Computed values

formula  symmetry  system  theory  result  observed
NaNdS2  R-3m  +1% biaxial strain in the (0001) plane  PBE  net magnetic moment μ 0.8 Bohr magnetons per atom  -
Ta3VO10  #6  under 6 GPa pressure  LDA  volume 12 Å³/atom  -
rhombohedral Bi  R-3m  -  PW91  maximum zone-centre phonon frequency ω_max of the modelled cell 100.2 cm-1  -
CsCd4As3  #166  -  PET-OMAD-S (machine-learned potential)  volume 27 Å³/atom  CsCd4As3 (P4/mmm): volume 27.29 Å³/atom (200 K, diffraction)